tetragonal MnFe8Co3Pd4 [P4mm] | r²SCAN | net magnetic moment 2.16 μB/atom
monoclinic C3H5N3O4 [Cc], at 1.5 gigapascals | PET-MAD-S 1.6+D3(BJ) (machine-learned potential) (remark: without LO-TO splitting) | highest zone-center phonon frequency 3345 cm-1; vs experiment: C3H5N3O4 (Cc) at ambient pressure: highest zone-centre phonon 3142 cm⁻¹ (infrared)